Q: What does PET-OMat-S (machine-learned potential) give for HfW4VN6 (P3m1) (remark: not the ground state; without LO-TO splitting)?
A: The top zone-centre optical mode is 608 cm^-1.

Task: estimate the r2SCAN result for GeSi2 (I-4m2) ((001)-plane biaxial strain: -2%) (remark: without LO-TO splitting).
Answer: top zone-centre optical mode 502 cm^-1

Q: What does r2SCAN give for Al2B3N5 (Imm2) (at p = 9 GPa) (remark: without LO-TO splitting)?
A: The top zone-centre optical mode is 1093 cm^-1.

Q: What does PET-MAD-S 1.6 (machine-learned potential) give for Ag2Zn2AlGaSe6 (P1) (remark: without LO-TO splitting)?
A: The top zone-centre optical mode is 369 cm^-1.

Task: estimate the GFN1-xTB (tight binding) result for Ga5NP4 (R3m) (remark: without LO-TO splitting).
Answer: top zone-centre optical mode 431 cm^-1

Q: What does PET-OMat-S+D3(BJ) (machine-learned potential) give for ordered Sr0.5Ca0.5O (I4_1/amd) (remark: without LO-TO splitting)?
A: The top zone-centre optical mode is 348 cm^-1.

Task: estimate the r2SCAN result for dicobalt silicide (Fm-3m) (+2% (001) biaxial strain, out-of-plane dimension fixed) (remark: without LO-TO splitting).
Answer: top zone-centre optical mode 405 cm^-1

Q: What does r2SCAN give for Ti2Ge2O7 (C2/m) (remark: doubtful: it relaxed to a cell whose proportions differ from the given one's by over 8%; without LO-TO splitting)?
A: The top zone-centre optical mode is 1044 cm^-1.

Task: estimate the MACE-MPA-0+D3(BJ) (machine-learned potential) result for C2H2O4 (P21/c) (at 4 GPa) (remark: without LO-TO splitting).
Answer: top zone-centre optical mode 2341 cm^-1

Task: estimate the PBEsol+SOC result for rocksalt indium(II) selenide (+2.25% (001) biaxial strain, out-of-plane dimension fixed) (remark: without LO-TO splitting).
Answer: top zone-centre optical mode 103 cm^-1
In the lab, unstrained InSe (gamma (layered), R3m) shows a highest zone-centre phonon of 227 cm⁻¹ (Raman).

Q: What does SevenNet-l3i5 (machine-learned potential) give for BiInO2S (P4mm) (remark: without LO-TO splitting)?
A: The top zone-centre optical mode is 462 cm^-1.

Task: estimate the PBEsol result for Ga6N2P3As (P3m1) ((0001)-plane biaxial strain: +3%) (remark: without LO-TO splitting).
Answer: top zone-centre optical mode 593 cm^-1